First-principles data

WC predicts that 4H-silicon carbide (space group P6_3mc) (starting from the P63mc structure) has a stiffness matrix element C33 of 544.5 GPa and a stiffness matrix element C44 of 160.1 GPa. In the lab, it shows a C33 of 565 GPa (hexagonal (4H, 6H), single crystal, one value given for both 4H and 6H) and a C44 of 169 GPa (hexagonal (4H, 6H), single crystal, one value given for both 4H and 6H).
DFT-PBEsol predicts that chalcopyrite copper gallium telluride has a stiffness matrix element C33 of 79.10 GPa, a stiffness matrix element C44 of 35.77 GPa, a ν_H of 0.294, a longitudinal wave speed c_L in a polycrystal of 3.909 km/s, a polycrystalline shear wave velocity of 2.110 km/s and a Debye temperature derived from elastic moduli of 234.4 K. Experiment gives it a longitudinal speed of sound of 3.98 km/s (roughly, by ultrasonic pulses), a transverse speed of sound of 2.115 km/s (polycrystal, ultrasonic pulse-echo) and a Debye temperature of 226.2 K (low-temperature limit, T to 0 K).
DFT-PBE gives tetragonal BaSrHf2O6 (space group P4/mmm) a stiffness matrix element C33 of 328.5 GPa, a stiffness matrix element C44 of 82.42 GPa, a ν_H of 0.245, a longitudinal wave speed c_L in a polycrystal of 6.160 km/s, a polycrystalline shear wave velocity of 3.582 km/s and a Debye temperature derived from elastic moduli of 483.5 K.
DFT (LDA) gives rhombohedral LiBiF4 (space group R-3m) a stiffness matrix element C33 of 47.45 GPa, a stiffness matrix element C44 of 32.01 GPa, a ν_H of 0.339, a longitudinal wave speed c_L in a polycrystal of 3.689 km/s, a polycrystalline shear wave velocity of 1.820 km/s and a Debye temperature derived from elastic moduli of 260.4 K.
DFT-PBE gives tetragonal MgSnSe2 (space group P4/mmm) a stiffness matrix element C33 of 118.0 GPa, a stiffness matrix element C44 of 21.59 GPa, a ν_H of 0.260, a longitudinal wave speed c_L in a polycrystal of 4.286 km/s, a polycrystalline shear wave velocity of 2.441 km/s and a Debye temperature derived from elastic moduli of 277.1 K.
DFT (LDA) gives tetragonal SrNbO2S (space group P4/mmm) a stiffness matrix element C33 of 249.2 GPa, a stiffness matrix element C44 of 29.22 GPa, a ν_H of 0.298, a longitudinal wave speed c_L in a polycrystal of 6.820 km/s, a polycrystalline shear wave velocity of 3.659 km/s and a Debye temperature derived from elastic moduli of 486.6 K.
DFT-PBEsol predicts that trigonal GaBAs2 (space group P3m1) has a stiffness matrix element C33 of 245.2 GPa, a stiffness matrix element C44 of 49.87 GPa, a ν_H of 0.232, a Vickers hardness (empirical model) of 9.018 GPa, a longitudinal wave speed c_L in a polycrystal of 5.655 km/s and a polycrystalline shear wave velocity of 3.339 km/s.
GFN1-xTB (tight binding) predicts that hexagonal TiMoS4 (space group P-6m2) (remark: doubtful: it relaxed to a cell whose proportions differ from the given one's by over 8%) has a stiffness matrix element C33 of 80.89 GPa and a stiffness matrix element C44 of 3.67 GPa.